Calculated properties

CeRhCd2In3 (P-4m2, tetragonal), +3% isotropic strain within the (100) plane by DFT (PBEsol) → net magnetic moment μ 0.09 Bohr magnetons per atom
IrIn (Pm-3m, cubic), +3% isotropic strain within the (001) plane by PET-OMat-S (machine-learned potential) (remark: without LO-TO splitting) → highest phonon wavenumber at q = 0 (without LO–TO splitting) 146 cm⁻¹
germanium monosulfide (GeS), ultrathin sheet by HSE06@PBE → E_vac − E_VBM 4.84 eV
TlFeO3 (R-3c), -3% biaxial strain in the (10-10) plane by DFT (PBEsol) → DOS within ~0.2 eV of EF 0.471 states/eV per atom, electron spin polarization in an energy window around EF -48.27 %, maximum atom-resolved spin moment 2.713 μB
MgZnSeTe (R3m, rhombohedral) by DFT (PBEsol) → a-axis length 4.260 Å, c 20.81 Å, mass density 4.513 g/cm3, mean distance to the closest neighbouring atom 2.526 Å
YAlPAs (Pmm2) by DFT (PBEsol) → cell volume per atom 26.3 Å³/atom
BaIrAgIn2 (I4mm, tetragonal), +1% strain along the [110] axis, no transverse cell relaxation by r2SCAN meta-GGA → DOS within ~0.2 eV of EF 0.578 states/eV per atom, strain energy per atom 0.400 meV per atom, σ_uniaxial (tensile > 0) 0.698 GPa
L12 NbZn3 (Pm-3m) by DFT (PBEsol) → DOS within ~0.2 eV of EF 0.340 states/eV per atom, average Fermi velocity 5.580 10⁵ m/s, Voigt–Reuss–Hill shear modulus 81.30 GPa, VRH-averaged elastic modulus E 204.4 GPa, stiffness matrix element C11 218.7 GPa, stiffness matrix element C12 101.0 GPa
InGaN2 (Cm), +0.5% uniaxial strain along [001] by DFT (PBEsol) → distance from gallium to the furthest atom in its first coordination sphere 2.001 Å, average Poisson strain -0.159 %
4H-silicon carbide, initialized in form 2 of P63mc by PET-OMat-S (machine-learned potential) → energy difference ΔE with respect to the P3m1 phase 2.20 meV per atom
rubidium antimonide (Rb3Sb) (Fm-3m, cubic), at 2 GPa by PBE+D3 → lowest ω_opt(Γ) (< 0 if imaginary) 61.49 cm⁻¹
BaSrZrSnO6 (F-43m, cubic) by SevenNet-0 (machine-learned potential) → cell volume per atom 14.7 Å³/atom
InGaAlP3 (Imm2, orthorhombic), +2% isotropic strain within the (001) plane by GW (G₀W₀@PBE) → calculated minimum direct band gap 1.953 eV
PbHgSSe (P-6m2, hexagonal) by r²SCAN+D3(BJ) → DOS within ~0.2 eV of EF 0.160 states/eV per atom
Sn3Ge7 (R3m, rhombohedral) by PET-OMAD-S (machine-learned potential) → cell volume per atom 26.3 Å³/atom
NbPtSe4 (C2/m) by vdW-DF2 → formation energy per atom -0.49 eV atom⁻¹
hafnium germanate (HfGeO4) (R-3m, rhombohedral) by WC → calculated band gap 1.58 eV
TiWMo2Se6Te2 (Cm), -0.5% biaxial strain in the (100) plane by PBE+D3(BJ) → distance from tungsten to the furthest atom in its first coordination sphere 2.741 Å, relative change in the (100) interplanar spacing 0.237 %
BiSb3Se3Te3 (R3m, rhombohedral), +0.8% strain applied along the [100] axis by PBE+D3 → calculated minimum direct band gap 0.182 eV
ZrSnTe4, ultrathin sheet, -0.8% in-plane biaxial strain by DFT (PBEsol) → DOS within ~0.2 eV of EF 0.328 states/eV per atom, strain energy per atom 1.201 meV per atom, mean in-plane 2D stress (positive = tensile) -0.486 N/m
NbSi4C5 (R3m, rhombohedral) by PET-MAD-S 1.6 (machine-learned potential) → formation energy per atom -0.19 eV atom⁻¹
Ga3PAs2 (Imm2), -2.25% uniaxial strain along [001] by r2SCAN meta-GGA → cell volume per atom 21.7 Å³/atom
Cr2PBi (P-6m2, hexagonal) by revPBE → DOS within ~0.2 eV of EF 0.509 states/eV per atom, average Fermi velocity 3.760 10⁵ m/s, electron spin polarization in an energy window around EF 1.10 %, maximum atom-resolved spin moment 2.731 μB
Al8P3As5 (P2, monoclinic) by DFT (PBEsol) → cell volume per atom 22.0 Å³/atom
Y2Sc2InN5 (R3m, rhombohedral), -4.5% isotropic strain within the (11-20) plane by AM05 → me* 0.30 m₀
Ga2TeSe (R3m, rhombohedral) by r²SCAN+rVV10 → calculated minimum direct band gap 0.867 eV [expt.: GaTe0.5Se0.5 (alloy, monoclinic, C2/m): band gap = 1.8 eV (nanostructure, photoluminescence)]
Cd3ZnTe2Se2 (Amm2, orthorhombic), -1.2% strain applied along the [001] axis by vdW-DF-cx → orientationally averaged effective hole mass (harmonic average) 0.163 m₀, strain energy per atom 0.238 meV per atom, σ_uniaxial (tensile > 0) -0.246 GPa
Ag2CuSn (Pmn2_1, orthorhombic) by SevenNet-0 (machine-learned potential) → Voigt–Reuss–Hill shear modulus 11.98 GPa, VRH-averaged elastic modulus E 34.35 GPa
MgZn4CdO6 (P3m1, trigonal), -0.8% isotropic strain within the (0001) plane by DFT (PBEsol) (remark: doubtful: it includes the strain energy of another functional's geometry) → strain energy per atom -2.075 meV per atom
Ga3SeS2 (C2/m, monoclinic), +1.6% isotropic strain within the (010) plane by PBE+D3(BJ) → cell volume per atom 23.2 Å³/atom
Be3CuO4 (Amm2, orthorhombic) by PBE+U → calculated band gap 0.00 eV
Cu2Sb2S5 (P-3m1, trigonal) by PBE+D3(BJ) → formation energy per atom -0.23 eV atom⁻¹